Calculated properties

GW (G0W0 from r2SCAN) gives Ru2SeS3 (P21) (start: r²SCAN) a calculated bandgap energy of 0.88 eV.
r2SCAN+rVV10 predicts that C4H4I2 (P-1) has a volume per atom of 16.2 A^3/atom. When it is measured, the volume is 16.56 Å³/atom (90 K, diffraction).